tetragonal BaSr₅Mg₂Ag₄ (No. 139) by PET-MAD-S 1.6 (machine-learned potential) → formation energy per atom -0.18 eV atom⁻¹
orthorhombic LaNiO₃ (No. 74) by HSE12s → atomic volume 10.9 Å³ per atom [experimental value: LaNiO3 (R-3c): volume 11.25 Å³/atom (diffraction)]
monoclinic InGa₂BSb₃P (No. 8), (010)-plane biaxial strain: +2%, cell clamped out of plane by r²SCAN → E(ε) − E(0) 8.827 meV/atom, average in-plane stress (tensile positive) 2.642 GPa
TiMoS3Se (P3m1), +1.5% uniaxial strain along [11-20] by r2SCAN+D3(BJ) → electronic DOS in a window of about ±0.2 eV centered on the Fermi energy 0.357 states/eV per atom, E(ε) − E(0) 2.141 meV/atom, uniaxial stress (+ tensile, − compressive) 2.348 GPa